First-principles data

Rb2PuCl5 in Pnma by r²SCAN+rVV10 shifted to the HSE06 gap => na(589 nm) 1.69, real part of the refractive index for E ∥ b at 589 nm 1.71, refractive index nc at 589 nm 1.69
LiAc4PtO8 in Cmmm by DFT-r2SCAN => mean atoms-in-molecules (AIM) charge on Li 0.91 e, mean atoms-in-molecules (AIM) charge on Pt 0.93 e, mean atoms-in-molecules (AIM) charge on Ac 2.23 e, mean atoms-in-molecules (AIM) charge on O -1.35 e
AgAlS2 in R3m by DFT-r2SCAN => V/N 18.4 Å³/atom [experiment: AgAlS2 (P3m1): volume = 18.14 Å³/atom (diffraction)]
Y2MgCu in Cmcm by DFT-r2SCAN => reflectivity for light of wavelength 450 nm 54 %, reflectivity for light of wavelength 550 nm 51 %, reflectivity for light of wavelength 633 nm 53 %, reflectivity for light of wavelength 650 nm 54 %